{"formula": "CaCo2SiGe", "sg": "Fmm2", "xc": "DFT (r2SCAN)", "cell parameter a [Å]": 5.511, "cell parameter along the b axis [Å]": 5.512, "unit-cell parameter c [Å]": 10.09, "theoretical density [g/cc]": 5.603, "average distance from each atom to its closest neighbor [Å]": 2.417, "average distance between Ge and its 4 nearest neighbours [Å]": 2.322}
{"formula": "AlZnSbTe", "sg": "R3m", "case": "+1% uniaxial strain parallel to [1-100]", "xc": "DFT (r2SCAN)", "cell parameter a [Å]": 4.378, "unit-cell parameter c [Å]": 21.24, "theoretical density [g/cc]": 4.861, "average distance from each atom to its closest neighbor [Å]": 2.640, "shortest Sb–neighbor distance in the first coordination shell [Å]": 2.616, "distance from Sb to its farthest first-shell neighbor [Å]": 2.666}
{"formula": "SrPdH6", "sg": "R-3m", "xc": "DFT (r2SCAN)", "cell parameter a [Å]": 4.828, "unit-cell parameter c [Å]": 12.33, "theoretical density [g/cc]": 4.005, "average distance from each atom to its closest neighbor [Å]": 1.750, "shortest H–neighbor distance in the first coordination shell [Å]": 1.618, "distance from H to its farthest first-shell neighbor [Å]": 1.618}
{"formula": "AlGa4In2P7", "sg": "Imm2", "xc": "DFT (r2SCAN)", "cell parameter a [Å]": 3.940, "cell parameter along the b axis [Å]": 3.942, "unit-cell parameter c [Å]": 39.26, "theoretical density [g/cc]": 4.098, "average distance from each atom to its closest neighbor [Å]": 2.407, "shortest Ga–neighbor distance in the first coordination shell [Å]": 2.374}
{"formula": "AlOsO4", "sg": "P2_1/c", "xc": "DFT-PBEsol", "cell parameter a [Å]": 5.336, "cell parameter along the b axis [Å]": 4.460, "unit-cell parameter c [Å]": 5.369, "theoretical density [g/cc]": 7.939, "average distance from each atom to its closest neighbor [Å]": 1.907, "β angle of the conventional unit cell [deg]": 113.0}
{"formula": "1T-NbTe2", "sg": "P-3m1", "xc": "r2SCAN+D3(BJ)", "cell parameter a [Å]": 3.688, "unit-cell parameter c [Å]": 6.853, "theoretical density [g/cc]": 7.161, "average distance from each atom to its closest neighbor [Å]": 2.796, "shortest Nb–neighbor distance in the first coordination shell [Å]": 2.796, "distance from Nb to its farthest first-shell neighbor [Å]": 2.796, "experiment": "NbTe2 (P-3m1): a = 3.66 Å (nanostructure); NbTe2 (hexagonal): density = 7.6 g/cm³ (298 K)"}
{"formula": "Ru2PbO6", "sg": "P-31m", "xc": "DFT (r2SCAN)", "cell parameter a [Å]": 5.267, "unit-cell parameter c [Å]": 4.988, "theoretical density [g/cc]": 7.003, "average distance from each atom to its closest neighbor [Å]": 1.995}
{"formula": "Ti4ZrN4", "sg": "I4/m", "case": "-4.5% biaxial strain in the (001) plane", "xc": "DFT (r2SCAN)", "cell parameter a [Å]": 6.565, "unit-cell parameter c [Å]": 4.381, "theoretical density [g/cc]": 5.958, "average distance from each atom to its closest neighbor [Å]": 2.024, "shortest Ti–neighbor distance in the first coordination shell [Å]": 2.008, "distance from Ti to its farthest first-shell neighbor [Å]": 2.190}
{"formula": "InZnRh2", "sg": "P4/mmm", "xc": "DFT (r2SCAN)", "cell parameter a [Å]": 3.105, "unit-cell parameter c [Å]": 6.155, "theoretical density [g/cc]": 10.80, "average distance from each atom to its closest neighbor [Å]": 2.654}
{"formula": "Al2BeTe4", "sg": "I-4", "xc": "DFT (r2SCAN)", "cell parameter a [Å]": 5.883, "unit-cell parameter c [Å]": 11.81, "theoretical density [g/cc]": 4.659, "average distance from each atom to its closest neighbor [Å]": 2.528, "average distance between Te and its 3 nearest neighbours [Å]": 2.586}
{"formula": "Y5InN6", "sg": "P2/m", "case": "+2.4% biaxial strain in the (010) plane", "xc": "hybrid DFT (HSE06)", "cell parameter a [Å]": 6.082, "cell parameter along the b axis [Å]": 3.391, "unit-cell parameter c [Å]": 8.565, "theoretical density [g/cc]": 6.048, "average distance from each atom to its closest neighbor [Å]": 2.421, "shortest Y–neighbor distance in the first coordination shell [Å]": 2.421}
{"formula": "Cd4ZnSe2Te3", "sg": "Imm2", "xc": "hybrid DFT (HSE06)", "cell parameter a [Å]": 4.462, "cell parameter along the b axis [Å]": 4.463, "unit-cell parameter c [Å]": 31.57, "theoretical density [g/cc]": 5.578, "average distance from each atom to its closest neighbor [Å]": 2.706}
{"formula": "AlBP2", "sg": "P-4m2", "case": "-1% uniaxial strain parallel to [110]", "xc": "DFT (r2SCAN)", "cell parameter a [Å]": 3.476, "unit-cell parameter c [Å]": 5.221, "theoretical density [g/cc]": 2.626, "average distance from each atom to its closest neighbor [Å]": 2.116, "shortest Al–neighbor distance in the first coordination shell [Å]": 2.308, "distance from Al to its farthest first-shell neighbor [Å]": 2.308}
{"formula": "Gd2Si2O7", "sg": "C2/m", "case": "at a pressure of 20 GPa", "xc": "DFT-PBEsol", "cell parameter a [Å]": 6.857, "cell parameter along the b axis [Å]": 7.919, "unit-cell parameter c [Å]": 4.617, "theoretical density [g/cc]": 6.452, "average distance from each atom to its closest neighbor [Å]": 1.711, "shortest O–neighbor distance in the first coordination shell [Å]": 1.586, "experiment": "Gd2Si2O7 (phase not stated) at ambient pressure: density = 5.34 g/cm³"}
{"formula": "ZnCd5SeS3Te2", "sg": "Cm", "case": "ε_biax = -2% in the (010) plane", "xc": "hybrid DFT (HSE06)", "cell parameter a [Å]": 15.55, "cell parameter along the b axis [Å]": 4.394, "unit-cell parameter c [Å]": 10.03, "theoretical density [g/cc]": 5.309, "average distance from each atom to its closest neighbor [Å]": 2.531, "shortest Cd–neighbor distance in the first coordination shell [Å]": 2.523}
{"formula": "Sc3O", "sg": "P6_322", "xc": "DFT (r2SCAN)", "cell parameter a [Å]": 5.638, "unit-cell parameter c [Å]": 5.200, "theoretical density [g/cc]": 3.500, "average distance from each atom to its closest neighbor [Å]": 2.245}